First-principles data

Crystal; Space group; Method; Atomic volume [Å3/atom]; observed
FeTeS; P21/c; DFT-PBE; 17.3; -
In2PAs; R-3m; DFT-PBEsol; 21.3; -
PbGeCSi; P3m1; DFT-PBEsol; 19.7; -
SnCuO2; P4mm; PBE+D3(BJ); 15.3; -
anti-CdI2-type Ag2O; -; DFT-PBEsol; 13.7; Ag2O (Pn-3m): volume = 17.50 Å³/atom (diffraction)
ordered Ge0.25Si0.75; R-3; RPBE; 19.4; -
TlVO3; R-3; PBEsol+U; 22.5; -
monoclinic InTaO4; -; r²SCAN+rVV10; 12.0; volume = 11.98 Å³/atom (diffraction)